How well do first-principles methods describe Rb3Ge2Br7 (P21/c)?

Volume
- lab: 34.77 Å³/atom (diffraction)
- calculated, r2SCAN+rVV10: 33.63 Å³/atom